Compound & Symmetry & System & Theory & Mean atomic volume [Å³ per atom] & experiment \\
\hline
Hf6CoSe2 & P-62m, No. 189 & - & r2SCAN+rVV10 & 18 & - \\
hexaiododisilane & R-3, No. 148 & - & r2SCAN+D3(BJ) & 42 & volume 40.90 Å³/atom (173 K, diffraction) \\
spinel cadmium indate & Fd-3m, No. 227 & - & r2SCAN & 14 & volume 13.75 Å³/atom (diffraction) \\
BaOsGeO6 & P312, No. 149 & - & r2SCAN & 14 & - \\
Cd5S3SeTe & R3m, No. 160 & pressurized to 8 GPa & CHGNet 0.3.0 (machine-learned potential) & 21 & - \\
MgBeSnPbAs4 & C2, No. 5 & - & HSE06 & 25 & - \\
ScTaRu & Pmmm, No. 47 & - & PET-OMat-S (machine-learned potential) & 17 & - \\
Sr6AsP2At3 & C2/m, No. 12 & C2/m atomic arrangement with 67% mixed pairs & PET-MAD-S 1.6 (machine-learned potential) & 37 & - \\
potassium hexafluoroosmate(V) & R-3, No. 148 & - & PET-OMat-S (machine-learned potential) & 16 & volume 15.14 Å³/atom (diffraction) \\
HgZn4SeTe4 & Cm, No. 8 & - & Stillinger-Weber (force field) & 28 & - \\
NbSTe & F-43m, No. 216 & - & AM05 & 24 & - \\
InCrFBrCl & Pmm2 & no spin & r2SCAN & 20 & - \\
Te3Se4 & C2/m, No. 12 & pressurized to 6 GPa & r2SCAN+D3(BJ) & 23 & - \\
Ta2Nb4FeIr & Pm & - & MACE-MPA-0 (machine-learned potential) & 17 & - \\
TiRu2Pt & P4/mmm, No. 123 & - & PBEsol & 14 & - \\
AuCuIn2 & P-6m2, No. 187 & - & PBEsol & 19 & - \\
Cd4Cu2S5O & C2/m & at 5 GPa & MACE-MPA-0 (machine-learned potential) & 17 & - \\
NaCaCoH6 & F-43m, No. 216 & - & HSE06 & 9 & - \\
CsTlRuCl6 & F-43m, No. 216 & - & r2SCAN & 28 & - \\
selenium & R-3m, No. 166 & pressurized to 8 GPa & r2SCAN+D3(BJ) & 21 & Se (P21/c) at ambient pressure: volume 30.13 Å³/atom (diffraction) \\
PtCuAl2 & Imm2, No. 44 & - & MS-PBEl & 14 & - \\
CS14 & R-3m, No. 166 & pressurized to 2 GPa & SevenNet-0+D3(BJ) (machine-learned potential) & 22 & CS14 (R-3m) at ambient pressure: volume 25.30 Å³/atom (diffraction) \\
ZrWTi3C5 & R3m, No. 160 & - & PBEsol & 10 & - \\
Hg3Zn3SSe5 & P3m1, No. 156 & +2.4% (0001) biaxial strain & GAM & 29 & - \\